Hf₃Ge₃N₈ (C2), Ge-site Ga (site 1 of 2), substituted fraction x = 1/6 / BEEF-vdW / calculated widest gap in the density of states around EF 2.010 eV / calculated occupied-unoccupied gap 0.000 eV
MgBi₂O₆ (P4₂/mnm), Bi-site Sb, 25% Sb-doped / HISS / calculated widest gap in the density of states around EF 2.638 eV / calculated occupied-unoccupied gap 2.638 eV [experiment: undoped MgBi2O6 (P42/mnm): optical gap 1.61 eV (diffuse reflectance)]
2H-tungsten ditelluride, W-site Sc, substituted fraction x = 1/8 / DD-RSH-CAM / calculated widest gap in the density of states around EF 0.237 eV / calculated occupied-unoccupied gap 0.237 eV [experiment: WTe2 (1T' monolayer, Pmn21): band gap 0.06 eV (monolayer, film, ARPES)]
ordered Mg₀.₅Zn₀.₅Se (P1), Zn-site Ga (site 2 of 3), substituted fraction x = 1/6 / LC-ωPBE (remark: doubtful: a missing or small moment may come from starting with too little spin, or none) / calculated widest gap in the density of states around EF 3.384 eV / calculated occupied-unoccupied gap 0.000 eV / total magnetization of the cell 0.000 μ_B / largest on-site spin moment 0.000 μ_B
carbon (C) (Fd3̄m), Be substitutional, substituted fraction x = 1/54 / HSE / calculated widest gap in the density of states around EF 3.598 eV / calculated occupied-unoccupied gap 0.000 eV / largest on-site spin moment 0.315 μ_B [experiment: undoped C (diamond, Fd-3m): band gap 5.5 eV (bulk)]
alpha-copper gallium oxide, Ga-site Al, 14.3% Al-doped / PBE0 / calculated widest gap in the density of states around EF 3.335 eV / calculated occupied-unoccupied gap 3.335 eV [experiment: undoped CuGaO2 (R-3m): band gap 2.55 eV (powder, optical absorption)]
orthorhombic perovskite lanthanum gallate, Ga-site Hg, substituted fraction x = 1/8 / DD-r²SCANH / calculated widest gap in the density of states around EF 3.142 eV / calculated occupied-unoccupied gap 1.875 eV / total magnetization of the cell 1 μ_B / largest on-site spin moment 0.271 μ_B [experiment: undoped LaGaO3 (Pnma): band gap 4.4 eV]
Ga₅AlN₃Sb₃ (Cm), neutral O interstitial, 36-site supercell / HSE12 (remark: doubtful: the k-mesh, or the interpolation on it, may be too coarse) / calculated widest gap in the density of states around EF 1.023 eV / calculated occupied-unoccupied gap 1.023 eV